DFT results

Cs₂Fe₃ZrF₁₂ (cesium iron zirconium fluoride) [R-3m]; PBE; mass density: 3.836 g/cm^3; mean nearest-neighbor separation: 2.147 Å; a-axis length: 7.501 Å; unit-cell edge length c: 20.06 Å; mean distance d_avg of the 4 nearest atoms from the Fe site: 2.038 Å
Ba₄HfZr₃O₁₂ (barium hafnium zirconium oxide) [Im-3m]; LDA; mass density: 6.923 g/cm^3; mean nearest-neighbor separation: 2.244 Å; a-axis length: 8.303 Å; mean distance d_avg of the 6 nearest atoms from the Hf site: 2.064 Å
NaLaZr₂O₆ (sodium lanthanum zirconium oxide) [Cm]; LDA; mass density: 5.403 g/cm^3; mean nearest-neighbor separation: 2.107 Å; a-axis length: 5.776 Å; cell parameter along the b axis: 5.701 Å; unit-cell edge length c: 8.221 Å; conventional-cell β: 90.23 degrees
In₃Ag₅O₄ (indium silver oxide) [P2]; r2SCAN; mass density: 6.957 g/cm^3; mean nearest-neighbor separation: 2.113 Å; a-axis length: 4.691 Å; cell parameter along the b axis: 7.530 Å; unit-cell edge length c: 6.415 Å; conventional-cell β: 93.08 degrees
CdZn3O4 [P3m1]; PBEsol; mass density: 6.018 g/cm^3; mean nearest-neighbor separation: 1.988 Å; a-axis length: 3.299 Å; unit-cell edge length c: 10.91 Å; mean distance d_avg of the 4 nearest atoms from the Cd site: 2.163 Å
TiMoC₂ (titanium molybdenum carbide) [P4/mmm]; PBEsol; mass density: 6.990 g/cm^3; mean nearest-neighbor separation: 2.144 Å; a-axis length: 3.049 Å; unit-cell edge length c: 4.288 Å; mean distance d_avg of the 6 nearest atoms from the Mo site: 2.152 Å
Sb1 Se1 [Fm-3m]; PBE; mass density: 6.207 g/cm^3; mean nearest-neighbor separation: 2.994 Å; a-axis length: 5.989 Å; mean distance d_avg of the 6 nearest atoms from the Sb site: 2.994 Å
MgZn2Te3 [Imm2]; PBEsol; mass density: 5.007 g/cm^3; mean nearest-neighbor separation: 2.654 Å; a-axis length: 4.361 Å; cell parameter along the b axis: 13.15 Å; unit-cell edge length c: 6.223 Å; mean distance d_avg of the 4 nearest atoms from the Te site: 2.685 Å
Ge1 Pb1 Sn2 [P3m1]; PBE; mass density: 6.159 g/cm^3; mean nearest-neighbor separation: 2.769 Å; a-axis length: 4.585 Å; unit-cell edge length c: 7.659 Å; mean distance d_avg of the 4 nearest atoms from the Pb site: 2.912 Å
antifluorite Na₂S [Fm-3m], under biaxial strain of -1.6% in the (001) plane; PBE; mass density: 1.878 g/cm^3; mean nearest-neighbor separation: 2.820 Å; minimum first-shell distance around Na: 2.820 Å; distance from Na to its farthest first-shell neighbor: 2.820 Å; strain perpendicular to the (001) plane: 0.956 % [expt.: unstrained Na2S (Fm-3m): density 1.856 g/cm³ (293 K)]
antifluorite Cu₂Se; PBE; mass density: 6.837 g/cm^3; mean nearest-neighbor separation: 2.533 Å; a-axis length: 5.850 Å; mean distance d_avg of the 8 nearest atoms from the Se site: 2.533 Å [expt.: density 6.84 g/cm³ (cubic C1), a = 5.85 Å (berzelianite (cubic))]
B2 IrAl [Pm-3m]; LDA; mass density: 13.78 g/cm^3; mean nearest-neighbor separation: 2.579 Å; a-axis length: 2.978 Å; mean distance d_avg of the 8 nearest atoms from the Ir site: 2.579 Å [expt.: density 13.709 g/cm³ (X-ray), a = 2.983 Å (powder)]